According to GW (G0W0 from PBE), Al1 N1 in Fm-3m, No. 225 (10 GPa) has a calculated direct band gap of 7.623 eV. As measured, Al1 N1 (F-43m) has a smallest direct gap of 5.93 eV (film, spectroscopic ellipsometry).

At the vdW-DF2 level, Cs2 O1 in R-3m, No. 166 (remark: doubtful: it relaxed to a cell whose proportions differ from the given one's by over 8%) shows a calculated direct band gap of 1.043 eV. In the lab, Cs2 O1 (R-3m) shows a smallest direct gap of 2.2 eV (powder, 4.2 K, optical absorption).

At the HSE06@PBE level, a two-dimensional structure of Ge1 Sb2 Se1 Te3 shows a calculated direct band gap of 0.798 eV.

According to HSE06@PBE, Ba1 La1 Li1 O6 Te1 in F-43m, No. 216 (8 GPa) has a calculated direct band gap of 5.817 eV.

According to PBE0@PBE, S1 Se1 Sn1 in P3m1, No. 156 (+1.2% uniaxial strain parallel to [1-100]) has a calculated direct band gap of 2.304 eV.

At the r2SCAN+D4 level, Al1 Ga1 In2 O6 in P-6m2, No. 187 shows a calculated direct band gap of 2.780 eV.

At the GLLB-SC level, Ga1 In1 O6 Sc2 in R3, No. 146 ((0001) plane strained biaxially by -2.25%) shows a calculated direct band gap of 6.765 eV.

At the HSE06@PBE level, Ge1 Si5 in P3m1, No. 156 shows a calculated direct band gap of 2.127 eV.